First-principles data

intermetallic TiPdNiAu (I-4m2)
functional: EAM (force field)
remark: without LO-TO splitting
highest Γ-point phonon frequency: 242 cm⁻¹

Rh2Ti2SbAs (P-4m2)
functional: r2SCAN meta-GGA
remark: without LO-TO splitting
highest Γ-point phonon frequency: 288 cm⁻¹

MoMgSrRaO6 (F-43m), keeping the BaSrMgMoO6 lattice
functional: r²SCAN+D3(BJ)
static dielectric constant ε0: 23.9

Ba2CdIn2O6 (C2/m)
functional: PBEsol+D3(BJ)
hole eff. mass (directional harmonic avg.): 1.538 m₀

BiYO2I2 (P4mm), +1% (001) biaxial strain
functional: r²SCAN+D3(BJ)
strain along the (001) plane normal: -0.917 %

ordered In0.2Al0.8P (Cm)
functional: r2SCAN meta-GGA
ΔEf: -0.67 eV per atom

intermetallic Pt6CdAg3 (Pm), +2.25% (010) biaxial strain
functional: r2SCAN meta-GGA
remark: without LO-TO splitting
highest Γ-point phonon frequency: 191 cm⁻¹

K2SeI4 (I4/mmm)
functional: PET-MAD-S 1.6+D3(BJ) (machine-learned potential)
G_Hill: 6.59 GPa
E_VRH: 16.57 GPa
C11: 28.41 GPa
C12: 5.10 GPa
C13: 3.92 GPa
C33: 20.96 GPa

gallium aluminum nitride (Ga6AlN7) (R3m)
functional: DFT (PBEsol)
bulk modulus K: 190 GPa

intermetallic Nb4Cu (Fmmm), keeping the Nb4Au lattice
functional: DFT (PBEsol)
calculated bandgap energy: 0.00 eV

half-Heusler BiCoHf (F-43m)
functional: GW (G₀W₀@r²SCAN)
calculated bandgap energy: 1.21 eV

lead molybdenum selenide (PbMoSe4) (I41/a)
functional: r2SCAN meta-GGA
remark: without LO-TO splitting
highest Γ-point phonon frequency: 333 cm⁻¹

kesterite Cu2ZnSnSe4 (I-4), at 4.5 GPa
functional: DFT (PBEsol)
lowest ω_opt(Γ) (< 0 if imaginary): 48.90 cm⁻¹
orientation-averaged phonon thermal conductivity at room temperature: 6.443 W m-1 K-1
in-plane (⊥ c) lattice thermal conductivity at room temperature: 6.400 W m-1 K-1
lattice thermal conductivity κL along c at room temperature: 6.530 W m-1 K-1
directionally averaged lattice thermal conductivity at room temperature without isotope scattering: 6.564 W m-1 K-1
measured: Cu2ZnSnSe4 (I-4) at ambient pressure: thermal conductivity 3.2 W/(m K), thermal conductivity 3.3 W/(m K) (300 K)

intermetallic RePd2 (Cmcm)
functional: HSE06 hybrid DFT
remark: without LO-TO splitting
highest Γ-point phonon frequency: 249 cm⁻¹

intermetallic Zr4Al (I4/m)
functional: DFT (PBEsol)
remark: without LO-TO splitting
highest Γ-point phonon frequency: 249 cm⁻¹

copper tin fluoride (CuSnF6) (P-1)
functional: HSE06 hybrid DFT
lattice parameter a: 5.253 Å
unit-cell parameter b: 5.369 Å
length of lattice vector c: 5.449 Å
density: 4.271 g/cm³
nearest-neighbor distance averaged over all atoms: 1.935 Å

indium gallium nitride (InGa2N3) (Imm2), +2% (100) biaxial strain
functional: GAM
mean atomic volume: 13.9 Å^3/atom

ordered Ga0.5Al0.5N (R3m), -1% (0001) biaxial strain
functional: r2SCAN meta-GGA
strain along the (0001) plane normal: 0.385 %

Cu2MgGeTe4 (I-42m)
functional: optPBE-vdW
ΔEf: -0.28 eV per atom

intermetallic TiNiCuAl (F-43m)
functional: MS-B86bl
calculated bandgap energy: 0.00 eV

Mg3Ba3AsN2H3 (R3)
functional: HSE06 hybrid DFT
density: 4.332 g/cm³
nearest-neighbor distance averaged over all atoms: 2.158 Å
lattice parameter a: 6.812 Å
length of lattice vector c: 16.91 Å
average distance from the N site to its 3 nearest neighbors: 2.258 Å

Li2AgPSe2S2 (Fmm2)
functional: r2SCAN meta-GGA
static dielectric constant ε0: 8.3

PbPtO4 (I41md)
functional: DFT-LDA
mean atomic volume: 11.9 Å^3/atom

intermetallic WMo5 (C2/m)
functional: DFT (PBEsol)
λ: 0.395
electron mean free path at room temperature: 12.95 nm